DFT results

| compound | space group | system | method | remark | theoretical band-gap energy [eV] | measured |
|---|---|---|---|---|---|---|
| cubic lead titanium oxide | - | - | PBE+U | - | 2.1 | - |
| Ga6TeSe2S3 | Cm | - | HSE06@PBE | - | 1.7 | - |
| sodium bismuth disulfide (NaBiS2) | R-3m | - | GGA-PBE | - | 1.5 | NaBiS2 (alloy, Fm-3m): band gap 1.4 eV (nanostructure, optical absorption) |
| Cs2 Hg1 Se1 | Fm-3m | - | PBE+D3(BJ) | - | 1.7 | - |
| Co2 O3 Sr1 | Cmmm | spins ferromagnetic | GGA-PBE | - | 0.0 | - |
| NaRb3H4 | Pmmm | +1% uniaxial strain along [010] | HSE06@PBE | - | 3.3 | - |
| S5 Ta2 | Cmmm | at 3 GPa | GGA-PBEsol | - | 0.0 | - |
| S1 Se1 Sn1 | P3m1 | - | PBE0@PBE | - | 1.9 | S1 Se1 Sn1 (alloy, P-3m1): band gap 1.59 eV (nanostructure, diffuse reflectance) |
| Co2 Ni1 Ru1 Si8 | Cmmm | -2% biaxial strain in the (001) plane | GGA-PBE | - | 0.0 | - |
| In3Br2I | P-6m2 | - | HSE06@PBE | - | 1.2 | - |
| Cd2 Mg1 Se3 | Imm2 | - | GGA-PBEsol | - | 1.1 | - |
| zirconium titanate (ZrTiO4) | Cmmm | +1% biaxial strain in the (001) plane, other dimensions held | PBEsol+U | - | 2.4 | unstrained ZrTiO4 (alloy, Pbcn): band gap 3.65 eV (diffuse reflectance at room temperature) |
| Rb2Cs2PBr | R-3m | - | HSE03 | doubtful: the step to a band edge, which was taken from another method's bands, may not hold here | 0.3 | - |
| Si1 Te6 W6 Zn1 | P-6 | - | r²SCAN | - | 0.0 | - |
| O3 Sc1 Y1 | R3c | - | GGA-PBEsol | - | 4.6 | O3 Sc1 Y1 (phase not stated): band gap 5.8 eV (film, co-sputtered on Ge) |
| Al1 Ga1 N2 | Pm | - | HSE06@PBE | - | 4.3 | - |
| B2 N1 P1 | - | sheet, -0.8% uniaxial strain along a shortest lattice vector | HSE | - | 2.7 | - |
| Ge1 Hf3 O8 | Amm2 | - | HSEsol | - | 3.7 | - |
| R8 Ge | R-3 | +2% biaxial strain in the (0001) plane | GGA-PBE | - | 0.0 | - |
| GaAl3O6 | R-3 | R-3 order with 12% unlike pairs | WC | - | 4.8 | GaAl3O6 (alloy, R-3c): band gap 7.88 eV (film, XPS energy-loss onset) |
| Li2 Nb1 O6 Ta1 | R-3 | -0.8% biaxial strain in the (0001) plane | TPSS | - | 3.0 | - |
| O5 Ta1 V1 | P2/m | - | HSEsol | - | 2.0 | - |
| As1 F4 In1 | Cmmm | - | GGA-PBE | - | 0.9 | - |
| Pd2Au2In3Sn | Amm2 | - | GGA-PBEsol | - | 0.0 | - |
| Al7 In1 N8 | P4/mmm | - | HSE06@PBE | - | 3.6 | - |
| alpha-tungstic oxide | P4/nmm | +0.75% biaxial strain in the (001) plane | TPSS | - | 0.7 | unstrained WO3 (phase not stated): band gap 2.6 eV (direct) |
| Si1 Sn1 | Pm-3m | at 2 GPa | GGA-PBEsol | - | 0.0 | - |
| Ca1 Fe2 O8 Sb2 Sr2 | I4/mmm | - | HSE | - | 0.0 | - |
| Hf1 O8 Zr3 | C222 | +0.75% biaxial strain in the (001) plane | HSE | - | 5.6 | - |
| BST 50/50 (BaSrTi2O6) | Imm2 | +0.75% biaxial strain in the (001) plane | GGA-PBEsol | - | 2.0 | Ba0.5Sr0.5TiO3 (alloy, Pm-3m): optical gap 3.96 eV (film) |
| Fe1 O6 S1 Sr2 | Fm-3m | - | GGA-PBEsol | - | 0.0 | - |
| Ga1 In1 P1 Sb1 | R3m | +2.25% uniaxial strain along [0001], other dimensions held | PBE+D3(BJ) | - | 0.0 | - |